DFT results

Q: What does GGA-PBEsol give for WNi6Zn (space group #123) (+2% biaxial strain parallel to (001))?
A: The calculated energy gap is 0.00 eV.

Q: What does revTPSS give for TaTi2Ru3 (space group #123)?
A: The calculated energy gap is 0.00 eV.

Q: What does CAM-B3LYP give for CdHgZn5O7 (space group #160)?
A: The calculated energy gap is 3.86 eV.

Task: estimate the HSE result for YTi2TaO8 (space group #119).
Answer: calculated energy gap 4.31 eV

Q: What does HISS give for CsRb2NbSe3Te (space group #8) (+2% [010] uniaxial strain)?
A: The calculated energy gap is 2.93 eV.

Q: What does HSE12 give for Cd2BeSeTe2 (space group #156)?
A: The calculated energy gap is 1.73 eV.

Q: What does OFR2 give for Zr3S2Se4 (space group P3m1) (on the lattice of Ti3S2Se4)?
A: The calculated energy gap is 0.00 eV.

Q: What does HISS give for SrSc2O4 (space group Ama2)?
A: The calculated energy gap is 5.72 eV.

Q: What does rSCAN give for Al2BP3 (space group #156) (under 6 GPa)?
A: The calculated energy gap is 1.15 eV.

Task: estimate the PBEsol+DMFT result for FeSb2 (space group #58).
Answer: calculated energy gap 0.00 eV
Experimentally, FeSb2 (Pnnm) has a band gap of 0.05 eV.

Q: What does HSE12s+SOC give for Pb8SSe3Te4 (space group #166)?
A: The calculated energy gap is 0.18 eV.

Q: What does SG4 give for Ti2Rh (space group #139) (-1.2% biaxial strain parallel to (001))?
A: The calculated energy gap is 0.00 eV.
As measured, unstrained Ti2Rh (phase not stated) has a band gap of 0 eV (a metal, no gap).

Task: estimate the MS2 result for Al5N2P3 (space group #44).
Answer: calculated energy gap 0.36 eV

Task: estimate the HSE result for In3AlP4 (space group #121).
Answer: calculated energy gap 1.99 eV
Experimentally, In3AlP4 (alloy, P63mc) has a band gap of 2.05 eV (nanostructure, 300 K, cathodoluminescence).

Q: What does HSE06+D3(BJ) give for ZrTiSnS6 (space group P3m1) (on the lattice of ZrTiSnSe6)?
A: The calculated energy gap is 1.33 eV.

Task: estimate the HSE result for Be2SeTe (space group #115).
Answer: calculated energy gap 2.63 eV

Task: estimate the GGA-PBEsol result for Zr4V4Sn3Ge (space group I4mm).
Answer: calculated energy gap 0.00 eV

Task: estimate the DFT-LDA result for CaTi2Ir2 (space group I4/mmm) (at 7.5 GPa).
Answer: calculated energy gap 0.00 eV

Q: What does HSE06+D3(BJ) give for As2OSe2 (space group #12)?
A: The calculated energy gap is 1.20 eV.

Task: estimate the SG4 result for SrAl (space group #63).
Answer: calculated energy gap 0.00 eV

Q: What does SCAN give for LaScNi2Ga2 (space group #164) (same cell size and shape as LaScNi2Sn2)?
A: The calculated energy gap is 0.00 eV.

Task: estimate the AM05 result for Sr6Ag3AlSn2 (space group #5) (+2% [001] uniaxial strain, lateral dimensions fixed).
Answer: calculated energy gap 0.00 eV

Task: estimate the DD-PBE0 result for Y3Sc2AlN6 (space group #12).
Answer: calculated energy gap 1.02 eV

Task: estimate the LAK result for GaAlNP (space group P3m1) (at 3 GPa).
Answer: calculated energy gap 0.00 eV

Task: estimate the HSE result for Cd4SeTe3 (space group #6) (-1.5% (001) biaxial strain, out-of-plane dimension fixed).
Answer: calculated energy gap 1.36 eV

Task: estimate the r²SCAN result for Ca2CoNiN2 (space group #47).
Answer: calculated energy gap 0.00 eV

Task: estimate the DSH result for BaCaAsBr (space group #166).
Answer: calculated energy gap 3.37 eV

Q: What does rev-vdW-DF2 give for ZrTiAg (space group #107)?
A: The calculated energy gap is 0.00 eV.

Task: estimate the mBJ result for Al3B2As5 (space group #44) (same cell size and shape as Al3B2P5).
Answer: calculated energy gap 0.80 eV

Task: estimate the DFT-LDA result for Ag4Cl3Br (space group I-42m) (-0.75% uniaxial strain along [001]).
Answer: calculated energy gap 0.89 eV

Q: What does r²SCAN give for LaYCo (space group #71) (+1.6% [100] uniaxial strain, lateral dimensions fixed)?
A: The calculated energy gap is 0.00 eV.

Q: What does HSE give for CaAl2Si2O8 (space group #147)?
A: The calculated energy gap is 6.82 eV.